Simulation summary

Formula	Symmetry	System	Method	Remark	Result	experiment
MgIr₂O₄	Fd-3m, No. 227	-	DFT-PBEsol	-	enthalpy of formation -1.1 eV atom⁻¹	-
BaAl2SnO6	P4/mmm	-	rigid-ion Morse (force field)	-	V/N 11 Å³/atom	-
Hf₂CS₂	I4/mmm, No. 139	-	MACE-MPA-0 (machine-learned potential)	doubtful: it includes the strain energy of another functional's geometry	enthalpy of formation -0.9 eV atom⁻¹	-
B₃SbP₄	P-4m2, No. 115	-	MACE-MPA-0 (machine-learned potential)	-	enthalpy of formation -0.1 eV atom⁻¹	-
Mg₅Zn₂O₇	R-3m, No. 166	-	rigid-ion Morse (force field)	-	elastic constant C44 100.7 GPa; isotropic Poisson ratio (VRH) 0.251; polycrystalline longitudinal sound velocity 8.246 km/s; polycrystalline transverse sound velocity 4.755 km/s; ΘD (elastic) 745.0 K	-
fluorite-type IrO₂	-	-	DFT-r2SCAN	-	enthalpy of formation -0.5 eV atom⁻¹	IrO2 (P42/mnm): formation enthalpy = -250 kJ/mol, or -0.86 eV/atom
wurtzite ZnS	P6₃mc, No. 186	started as wurtzite	HSE06@PBE	-	computed energy gap 3.5 eV	band gap = 3.91 eV (2H, 2 K, gap at Gamma)
SrPbSnTiO₆	I-4, No. 82	+0.75% biaxial strain in the (100) plane	DFT (LDA)	-	V/N 12 Å³/atom	-
Ga3PAs2	P3m1	-	GFN1-xTB (tight binding)	-	V/N 23 Å³/atom	-
AuBe	R-3m, No. 166	-	PET-MAD-S 1.6 (machine-learned potential)	doubtful: it relaxed to a cell whose proportions differ from the given one's by over 8%	V/N 14 Å³/atom	AuBe (P213): volume = 12.71 Å³/atom (diffraction)
Ba₂ZnSb₂	Ibam, No. 72	-0.5% biaxial strain in the (001) plane	DFT-PBEsol	-	E_strain 0.503 meV per atom; average in-plane stress (tensile positive) -0.434 GPa	-
Sn6PAs3	R-3m	at 2 GPa	DFT-PBEsol	doubtful	density of states within about 0.2 eV of the Fermi energy 0.298 states/eV per atom	-
Ta2NbN3	Cm	-	revTPSS	-	computed energy gap 0.0 eV	-
ordered Cd₀.₅Hg₀.₅Se	P3m1, No. 156	-	PET-MAD-S 1.6 (machine-learned potential)	-	lowest zone-center optical phonon frequency (negative if imaginary) 31.05 cm^-1	-
LaPtNiSi₂	I4mm, No. 107	-	MACE-MPA-0 (machine-learned potential)	-	V/N 18 Å³/atom	-
Pb4C3Ge	Amm2	-	DFT-r2SCAN	-	density of states within about 0.2 eV of the Fermi energy 0.173 states/eV per atom	-
trigonal Cs₃Sb₂Br₉	P-3m1, No. 164	+1% uniaxial strain along [1-100]	DFT-HSE06	-	computed energy gap 2.6 eV	unstrained Cs3Sb2Br9 (trigonal, P-3m1): band gap = 2.36 eV
HfMoSi	Pnma, No. 62	-	DFT-PBE	-	V/N 17 Å³/atom	-
TiN	-	-	DFT-r2SCAN	-	compression modulus 296 GPa	bulk modulus = 318 GPa (rock-salt)
TiO2	P6222	-	DFT-PBE	-	computed energy gap 3.4 eV	TiO2 (anatase, I41/amd): band gap = 3.2 eV
MgI₂	R-3m, No. 166	-	DFT (LDA)	-	lowest zone-center optical phonon frequency (negative if imaginary) 66.05 cm^-1	-
Cu3PBi	Pmm2	-	PET-MAD-S 1.6 (machine-learned potential)	doubtful: it relaxed to a cell whose proportions differ from the given one's by over 8%; without LO-TO splitting	ω_max(Γ) 387 cm^-1	-
BaFe2PbO6	P4/mmm	-1.6% biaxial strain in the (001) plane	DFT-PBEsol	-	density of states within about 0.2 eV of the Fermi energy 0.265 states/eV per atom; spin polarisation near the Fermi level -7.18 %; maximum spin magnetic moment on a single atom 2.793 μB; average in-plane stress (tensile positive) -4.405 GPa	-
Ba3O2S	I4/mmm	-	RPBE+D3	doubtful: it includes the strain energy of another functional's geometry	enthalpy of formation -2.2 eV atom⁻¹	-
Cd₃Bi₂S₂Cl₈	C2/m, No. 12	-	r²SCAN+rVV10	-	me* 0.79 m_0	-
monoclinic HfO₂	-	+4.5% biaxial strain in the (001) plane	DFT-PBEsol	doubtful	E_strain 56.73 meV per atom	-
Cs₂AgTaS₄	Fddd, No. 70	-	DFT-PBEsol	-	V/N 32 Å³/atom	volume = 32.40 Å³/atom (diffraction)
FeCoTe₂	-	two-dimensional crystal, +0.75% biaxial strain in its plane	DFT-PBEsol	doubtful	density of states within about 0.2 eV of the Fermi energy 0.640 states/eV per atom; E_strain 0.737 meV per atom; mean in-plane stress (σxx + σyy)/2 (negative in compression) 0.452 N/m	-
BaSrTi₂O₆	R3m, No. 160	-0.8% biaxial strain in the (0001) plane	optB88-vdW	doubtful	directionally averaged hole effective mass (harmonic mean) 1.621 m_0	-
Ge7Si3	R3m	+1% biaxial strain in the (11-20) plane, other dimensions held	DFT-PBE	-	E_strain 2.148 meV per atom; average in-plane stress (tensile positive) 1.670 GPa	-
TaNbCN	P-6	-2% uniaxial strain along [0001]	DFT-r2SCAN	-	density of states within about 0.4 eV of the Fermi energy 0.358 states/eV per atom	-
Sr2TiTaO6	P4/mmm	+3% uniaxial strain along [100]	DFT-PBE	-	density of states within about 0.2 eV of the Fermi energy 0.229 states/eV per atom; E_strain 9.912 meV per atom; uniaxial stress (tension positive) 8.071 GPa	-